When GdInS2 (space group R-3m) is calculated with HSE06, the net spin moment is 1.75 μB/atom. When Sr2ZrIrO6 (space group C2/m) (P = 6 GPa) is calculated with PBEsol, the net spin moment is 0.06 μB/atom. When D019 Ni3In (P = 16 GPa) is calculated with r2SCAN+rVV10, the net spin moment is 0.20 μB/atom. When Li2BaCrO4 (space group I-42m) (spins up-up-down-down) is calculated with PBEsol, the net spin moment is 0.00 μB/atom. When TiAlO3 (space group Pnma) (under biaxial strain of +4.5% in the (001) plane, other dimensions fixed) is calculated with WC, the net spin moment is 0.20 μB/atom. When BaSrCaFeSe6 (space group P42/mmc) is calculated with r²SCAN, the net spin moment is 0.32 μB/atom. We ran HSEsol on Co2FeSi (space group Fm-3m) and found that its net spin moment is 1.50 μB/atom. Experiment gives it a saturation moment per atom of 1.48 μB (1.8 K, SQUID magnetometry). When Fe6InSb (space group P4/mmm) is calculated with r²SCAN, the net spin moment is 2.01 μB/atom. When Ag5Co2S4Br (space group Imm2) is calculated with LDA, the net spin moment is 0.00 μB/atom. We ran r2SCAN+D3(BJ) on Cu2RhBr6 (space group R-3) (on the lattice of Cu2RhCl6) and found that its net spin moment is 0.11 μB/atom. When fcc Fe is calculated with PBEsol, the net spin moment is 0.39 μB/atom. Experiment gives Fe (fcc, Fm-3m) a saturation moment per atom of 2.5 μB (film, metastable fcc, epitaxial, high-spin, lattice constant 3.65 A). When Co4Cu3 (space group I4/mmm) (cell parameters taken from Co4Pd3) is calculated with PBEsol, the net spin moment is 0.93 μB/atom. When CuS2O7 (space group P-1) (P = 9 GPa) is calculated with HSE06, the net spin moment is 0.10 μB/atom. When Ba2GdNbO6 (space group Fm-3m) is calculated with HSE06, the net spin moment is 0.70 μB/atom. When VMnFeGa (space group F-43m) (uniaxial [111] strain of +2.4%) is calculated with r²SCAN (remark: doubtful), the net spin moment is 1.09 μB/atom. Experimentally, unstrained VMnFeGa (alloy, disordered L2_1-type Heusler, Fe/Mn mixed 50:50, Fm-3m) has a saturation moment per atom of 0.23 μB (5 K, isothermal magnetization). When NbCo2 (space group P63/mmc) (-1.5% [0001] uniaxial strain, lateral dimensions fixed) is calculated with HSE06, the net spin moment is 1.58 μB/atom. We ran WC on GdTe2 (space group P4/nmm) (uniaxial [001] strain of +2%) and found that its net spin moment is 2.30 μB/atom. We ran PBEsol on L10-ordered FeAu and found that its net spin moment is 1.46 μB/atom. We ran B1WC on HgMn2Zn2STe4 (space group P1) and found that its net spin moment is 1.00 μB/atom. When GdNbSe4 (space group C2/c) is calculated with r²SCAN, the net spin moment is 1.17 μB/atom. When SrMnSb2 (space group P4/nmm) ((001) plane strained biaxially by -0.75%) is calculated with HISS, the net spin moment is 0.00 μB/atom. We ran HSE06 on Hf3VCo4 (space group P4/mmm) ((001) plane strained biaxially by -2%) and found that its net spin moment is 0.65 μB/atom. We ran r2SCAN+D3(BJ) on V2Pt3S5Se5 (space group P3m1) and found that its net spin moment is 0.15 μB/atom. When Mn3Pt (space group P-4m2) (+4.5% biaxial strain in the (100) plane) is calculated with r²SCAN, the net spin moment is 0.00 μB/atom.